{"compound": "fcc metallic lead", "system": "at a pressure of 3 GPa", "method": "PET-OMAD-S (machine-learned potential)", "volume [Å³/atom]": 28.2, "experiment": "Pb (Fm-3m) at ambient pressure: volume = 30.33 Å³/atom (diffraction)"}
{"compound": "In₂B₄N₃P₃", "space_group": "Cm", "method": "PBE+D4", "density of states within about 0.4 eV of the Fermi level [states/eV per atom]": 0.172}